Q: What does DFT-PBE give for CdMg3O4 [No. 8] (remark: doubtful: it includes the strain energy of another functional's geometry)?
A: The heat of formation is -2.1 eV per atom.

Task: estimate the PET-OMat-S (machine-learned potential) result for TaGeSi [Fdd2] (+1% uniaxial strain along [100]).
Answer: cell volume per atom 16 A^3/atom

Q: What does DFT-PBE give for Cd3AlGaSnO8 [No. 8] (+2% biaxial strain in the (010) plane)?
A: The cell volume per atom is 13 A^3/atom.

Task: estimate the r2SCAN+rVV10 result for MgTiGeO5 [No. 38] (+2.4% biaxial strain in the (010) plane, other dimensions held).
Answer: me* 1.04 m0

Task: estimate the r2SCAN+D3(BJ) result for LiNO3 [No. 160].
Answer: heat of formation -0.9 eV per atom
Experiment gives LiNO3 (R-3c) a formation enthalpy of -1.001 eV/atom (298.15 K, National Bureau of Standards evaluation of thermochemical measurements).

Task: estimate the PET-MAD-S 1.6 (machine-learned potential) result for MoSiC2 [P3m1] (P3m1 order with 38% unlike pairs).
Answer: isotropic shear modulus μ (Hill approximation) 92.20 GPa, polycrystalline Young's modulus (Hill) 241.8 GPa, C11 354.7 GPa, C12 127.6 GPa, C13 130.4 GPa and C33 448.4 GPa

Q: What does LAK give for CaZrPd4P4 [C2/m] (-1% biaxial strain in the (100) plane)?
A: The density of states N(E) averaged over approximately EF ± 0.2 eV is 0.304 states/eV per atom.

Task: estimate the DFT-PBEsol result for Cs3Bi [No. 225].
Answer: ρ 5.200 g cm⁻³, nearest-neighbor distance averaged over all atoms 3.979 Å, length of lattice vector a 9.190 Å and avg. NN distance at the Cs site (8 neighbors) 3.979 Å
Measurements on it find a density of 4.92 g/cm³ (β) and a = 9.31 Å (BiF3 type).

Task: estimate the PET-OMAD-S (machine-learned potential) result for In2AlPSb2 [No. 8] (+1.6% biaxial strain in the (001) plane, other dimensions held).
Answer: strain energy 5.208 meV per atom and average in-plane stress (tensile positive) 1.734 GPa

Task: estimate the optB88-vdW result for WPtS4 [No. 187] (at 1.5 GPa).
Answer: density of states N(E) averaged over approximately EF ± 0.2 eV 0.526 states/eV per atom

Q: What does r2SCAN+rVV10 give for TiS2 [No. 164] (-1.5% biaxial strain in the (0001) plane)?
A: The density of states N(E) averaged over approximately EF ± 0.2 eV is 0.083 states/eV per atom, the strain energy is 5.250 meV per atom and the average in-plane stress (tensile positive) is -2.808 GPa.

Task: estimate the MACE-MPA-0 (machine-learned potential) result for WMo2 [Fmmm].
Answer: cell volume per atom 16 A^3/atom